First-principles data

PBEsol gives tetragonal CuMnSb [I-4m2, tetragonal] (+3% uniaxial deformation along [110]) a net magnetization of 0.00 μB per atom.
PBE gives TaW3Si8 [C2/m] a unit cell dimension a of 8.590 angstrom, a unit cell dimension b of 3.243 angstrom, a unit-cell edge length c of 12.59 angstrom, a density ρ of 9.482 g cm⁻³, a ⟨d_NN⟩ of 2.636 angstrom and a lattice parameter β (conventional cell) of 107.0 degrees.
Experimentally, BaNi2As2 (phase not stated) at ambient pressure has a band gap of 0 eV (a metal, no gap). SCAN gives tetragonal BaNi2As2 [I4/mmm, tetragonal] (at 20 GPa) a calculated energy gap of 0.00 eV.
LDA predicts that trigonal manganese dichloride [P-3m1, trigonal] (remark: not the ground state) has an average volume per atom of 20.6 Å³ per atom.
In experiments on ZnTe (P63mc), the volume is 27.59 Å³/atom (diffraction). Stillinger-Weber (force field) predicts that wurtzite zinc telluride [P63mc, hexagonal] has an average volume per atom of 28.4 Å³ per atom.
GW (G₀W₀@PBE) gives trigonal In2Ga2SSe3 [P3m1, trigonal] ((0001) plane strained biaxially by -3%) a calculated E_g^dir of 1.925 eV.
PBEsol gives monoclinic Mg2CdZn3O6 [Cm, monoclinic] (-2.25% axial strain along [001] at fixed cross-section) (remark: doubtful: two programs disagree under PBEsol) an orientationally averaged effective hole mass (harmonic average) of 0.803 m0.
PBE predicts that orthorhombic TiWSe5 [Pmn21, orthorhombic] (at 2.5 GPa) has a unit cell dimension a of 4.573 angstrom, a unit cell dimension b of 5.945 angstrom, a unit-cell edge length c of 14.86 angstrom, a density ρ of 5.152 g cm⁻³ and a ⟨d_NN⟩ of 2.328 angstrom.
LDA predicts that trigonal InAlSb2 [P3m1, trigonal] (remark: doubtful: it includes the strain energy of another functional's geometry) has a formation energy from the elements of -0.10 eV/atom.
In experiments on GaS (P63/mmc), the electronic permittivity is 7.2 (in the basal plane, at 295 K, by far-infrared transmission, on a single crystal). In experiments on unstrained GaS (P63/mmc), the refractive index is 2.715 (at 633 nm). PBE+D3(BJ) gives β-GaS [P63/mmc] (-1.5% uniaxial strain along [1-100]) a relative permittivity ε_r (electronic contribution, averaged over directions) of 6.503 and a directionally averaged long-wavelength refractive index of 2.550.
PBEsol predicts that rhombohedral PtCoCu2 [R3m, rhombohedral] has an average volume per atom of 12.3 Å³ per atom.
Experiment gives unstrained Sr3CoIrO6 (R-3c) a = 9.621, c = 11.154 Å (X-ray powder diffraction). PBEsol gives rhombohedral Sr3CoIrO6 [R-3c, rhombohedral] ((0001) plane strained biaxially by +4.5%) a unit cell dimension a of 9.980 angstrom, a unit-cell edge length c of 10.75 angstrom, a density ρ of 6.556 g cm⁻³, a ⟨d_NN⟩ of 2.173 angstrom, a minimum first-shell distance around O of 2.034 angstrom and a longest O bond length in the first coordination shell of 2.158 angstrom.
Experimentally, MgS (Fm-3m) has a bulk modulus of 78.9 GPa. PBEsol predicts that wurtzite magnesium monosulfide has a bulk modulus B_0 of 58 GPa.
PBE+U predicts that rhombohedral Mg3Mn2O6 [R-3c, rhombohedral] has a formation energy from the elements of -2.36 eV/atom.
PBE gives rhombohedral InAlSe3 [R3c, rhombohedral] an average volume per atom of 23.6 Å³ per atom.
PBEsol gives monoclinic AlBN2 [C2/m, monoclinic] a calculated E_g^dir of 2.911 eV.
PET-OMat-S+D3(BJ) (machine-learned potential) gives Mg3Zn5O8 [Cm] (-1% uniaxial strain along [100]) an average volume per atom of 12.0 Å³ per atom.
PBE predicts that orthorhombic LiRh3 [Imm2, orthorhombic] ((100) plane strained biaxially by +0.8%) has a longest Rh bond length in the first coordination shell of 2.750 angstrom and an out-of-plane strain normal to (100) of -0.455 %.
LDA predicts that hexagonal TiMoS4 [P-6m2, hexagonal] (+0.75% uniaxial deformation along [1-100]) has an average volume per atom of 17.3 Å³ per atom.
r2SCAN gives rhombohedral Mn2SSe [R-3m, rhombohedral] (collinear AFM, moments changing sign from one (0001) plane to the next) a max. atomic spin moment m_s of 4.272 μ_B.
r2SCAN predicts that monoclinic KLaSiS4 [P21/m, monoclinic] (-1.5% axial strain along [100] at fixed cross-section) has a strain energy per atom of 1.190 meV per atom and an axial stress under uniaxial loading (tensile positive) of -0.902 GPa.
PBEsol gives ScBi2FeO6 [R3] a lowest zone-center optical phonon frequency (negative if imaginary) of 85.97 cm-1.
PBE gives monoclinic LaLuS3 [P21/m, monoclinic] a formation energy from the elements of -2.03 eV/atom.
PW91 predicts that tetragonal Sr2BiTaO6 [P4/mmm, tetragonal] has a calculated energy gap of 0.00 eV.